Simulation summary

We ran PBEsol+DMFT on NiRh5Mg2B2 (space group P4/mbm) and found that its largest long-lived d-shell local moment in the paramagnetic state is 0.730 μ_B and its largest equal-time local magnetic moment of any d shell is 1.171 μ_B.

We ran HSE06 on an IrV2C(11-20) slab (space group R3m) (8.5 Å slab) and found that its N(E) within ~0.2 eV of E_F is 0.534 states/eV per atom.

We ran optB88-vdW on a Zn2Hg3Te5(100) slab (space group C2) (20.0 Å slab) and found that its surface energy is 0.5 J/m².

We ran HSE06 on an Al3Au3La(100) slab (space group Pmmn) (8.8 Å slab) and found that its work function is 4.0 eV.

Experimentally, Ag2GeS3 (Cmc21) has a volume of 22.06 Å³/atom (diffraction). When Ag2GeS3 (space group Cc) is calculated with MACE-MPA-0 (machine-learned potential), the volume is 23 Å³ per atom.

When Pt substituting for Pd in Ba8Pd3Cu (space group R-3m) (1 in 6) is calculated with r2SCAN, the N(E) within ~0.4 eV of E_F is 0.763 states/eV per atom.

When a Sc2Ge2Te5(010) slab (space group Cm) (11.7 Å slab) is calculated with optPBE-vdW (remark: doubtful: it includes the strain energy of another functional's geometry), the surface energy is 0.3 J/m².

When a Co2Ir3Ru2(100) slab (space group C2/m) (13.0 Å slab) is calculated with r2SCAN, the surface energy is 2.5 J/m².